Computed values

1. SnYb2 (space group P63/mmc): r2SCAN volume 28.0 Å³/atom; vs experiment: volume = 29.41 Å³/atom (diffraction)